{"formula": "GeSiO4", "sg": "Cmmm", "xc": "DFT (r2SCAN)", "remark": "without LO-TO splitting", "maximum zone-center phonon frequency (no LO-TO splitting) [cm⁻¹]": 906}
{"formula": "ordered Na0.5Li0.5BF4", "sg": "#38", "case": "-0.5% biaxial strain in the (010) plane", "xc": "DFT (PBEsol)", "electron effective mass [m_0]": 0.67}
{"formula": "bcc Mo", "case": "started as bcc", "xc": "DFT (PBEsol)", "lattice parameter a [Å]": 3.130, "calculated density [g/cm3]": 10.39, "mean nearest-neighbour distance [Å]": 2.710, "shortest interatomic distance involving Mo [Å]": 2.710, "experiment": "a = 3.148 Å (bcc, 298 K), density 10.2 g/cm³ (bcc, 298 K)"}
{"formula": "MoSnS2Se2", "sg": "#156", "xc": "DFT (PBEsol)", "remark": "doubtful: it includes the strain energy of another functional's geometry", "E_form [eV per atom]": -0.38}
{"formula": "PtZnAl4", "sg": "#97", "case": "-1.6% uniaxial strain along [001]", "xc": "PET-OMAD-S (machine-learned potential)", "volume [Å³ per atom]": 15.8}
{"formula": "Ga2AlN3", "sg": "#8", "xc": "HSE06@PBE", "computed band gap [eV]": 3.71, "experiment": "Ga2AlN3 (alloy, P63mc): band gap 4.09 eV (film, photoluminescence peak)"}
{"formula": "PtO2", "case": "isolated sheet", "xc": "DFT (PBEsol)", "ionization potential (IP) [eV]": 6.93}
{"formula": "GaInAsSb", "sg": "R3m", "case": "+4.5% uniaxial strain along [0001]", "xc": "PBEsol+D3(BJ)", "elastic strain energy [meV atom⁻¹]": 16.06, "axial stress under uniaxial loading (tensile positive) [GPa]": 4.307}